Simulation summary

Sr2Fe2Zn5F18 [P-1] by DFT-r2SCAN -> net magnetization 0.30 Bohr magnetons per atom
Al3Co6TaTi2 [Pmm2], (001) in-plane biaxial strain of +0.5% by optB86b-vdW -> net magnetization 0.03 Bohr magnetons per atom
CoIrRu [Imm2], uniaxially strained by -2.4% along [001], zero transverse strain by DFT-PBE -> net magnetization 0.25 Bohr magnetons per atom
Sb2IrCoO6 [P4mm] by rev-vdW-DF2 -> net magnetization 0.15 Bohr magnetons per atom
BiPbMnBa [Imm2] by DFT-PBE -> net magnetization 0.01 Bohr magnetons per atom
Ni2PtCo [C2/m] by DFT-PBEsol -> net magnetization 0.85 Bohr magnetons per atom
NiNa4TeO6 [P-1] by PBE+U -> net magnetization 0.17 Bohr magnetons per atom
FePd [R-3m] by SCAN -> net magnetization 1.68 Bohr magnetons per atom [measured: FePd (alloy, Fm-3m): saturation moment per atom 1.685 μB (magnetic induction)]
TlMn2K3 [Cmce] by DFT-PBE -> net magnetization 1.46 Bohr magnetons per atom
Y2Mn2AlSb [Amm2] by DFT-r2SCAN -> net magnetization 1.24 Bohr magnetons per atom
NbZrHfVO8 [I-4], under 6 GPa by DFT-r2SCAN -> net magnetization 0.17 Bohr magnetons per atom
MoSnN2Br2 [P-6m2] by WC (remark: doubtful) -> net magnetization 0.17 Bohr magnetons per atom
Cr2CaO4 [Fd-3m], ferromagnetic order by DFT-PBEsol -> net magnetization 0.86 Bohr magnetons per atom
CuNiCo10 [P3m1], (0001) in-plane biaxial strain of +1.6% by DFT-PBE (remark: doubtful) -> net magnetization 1.46 Bohr magnetons per atom
B1 CeSb, (001)-plane biaxial strain: +2%, cell clamped out of plane by DFT-PBEsol -> net magnetization 0.40 Bohr magnetons per atom [measured: unstrained CeSb (field-aligned paramagnetic phase above the 1/3 plateau, Fm-3m): saturation moment per atom 1 μB (single crystal, SQUID magnetometry)]
In2MnF4 [I4/mmm] by DFT-r2SCAN -> net magnetization 0.71 Bohr magnetons per atom
Ni9Fe2Mn [P4/mmm], (110) in-plane biaxial strain of +1.5% by DFT-PBE -> net magnetization 1.19 Bohr magnetons per atom
Co4NbTi [F-43m], (001)-plane biaxial strain: +1.5%, cell clamped out of plane by DFT-PBE -> net magnetization 0.28 Bohr magnetons per atom
FeAgF4 [Cmmm] by HSE03 -> net magnetization 0.00 Bohr magnetons per atom
SnCo4P10 [R3m] by DFT-PBE -> net magnetization 0.00 Bohr magnetons per atom
MoCo2 [Fd-3m], -2.4% biaxial strain in the (001) plane by rev-vdW-DF2 -> net magnetization 0.28 Bohr magnetons per atom
NiCo2Ir [P3m1] by DFT-PBE -> net magnetization 1.07 Bohr magnetons per atom
Ni3Pd [Cmmm] by DFT-PBE -> net magnetization 0.57 Bohr magnetons per atom [measured: Ni0.75Pd0.25 (alloy, Fm-3m): saturation moment per atom 0.59 μB]
La4Ni3O10 [I4/mmm], +1.5% uniaxial strain along [001], other dimensions held by DFT-PBEsol (remark: doubtful) -> net magnetization 0.01 Bohr magnetons per atom
Fe4TeSO12 [Cmmm] by DFT-PBEsol -> net magnetization 0.47 Bohr magnetons per atom
Na6Mn2O5 [P42/mnm] by DFT-r2SCAN -> net magnetization 0.00 Bohr magnetons per atom
rutile-type FeF2, -1% axial strain in the [100] direction by DFT-PBE -> net magnetization 0.00 Bohr magnetons per atom [measured: FeF2 (amorphous): saturation moment per atom 1.3 μB (film, approximate; saturated at high field, below 21 K, magnetization)]
NiCo [P63/mmc] by DFT (LDA) -> net magnetization 1.13 Bohr magnetons per atom [measured: NiCo (Fm-3m): saturation moment per atom 1.2 μB (extrapolated to 0 K and infinite field, magnetic induction)]
Fe2O3 [R-3c], -4.5% biaxial strain in the (0001) plane, other dimensions held by WC -> net magnetization 0.40 Bohr magnetons per atom [measured: unstrained Fe2O3 (γ, defect spinel, Fd-3m): saturation moment per atom 0.5 μB]
AuAgCo2 [P-6m2], +1.5% axial strain in the [1-100] direction by DFT-r2SCAN -> net magnetization 0.95 Bohr magnetons per atom
CrLaO3 [Pnma], AFM, alternating (001) planes by PBE+U -> net magnetization 0.00 Bohr magnetons per atom
H2MnFeO4 [Pmc21], under 4 GPa by DFT-PBEsol -> net magnetization 0.16 Bohr magnetons per atom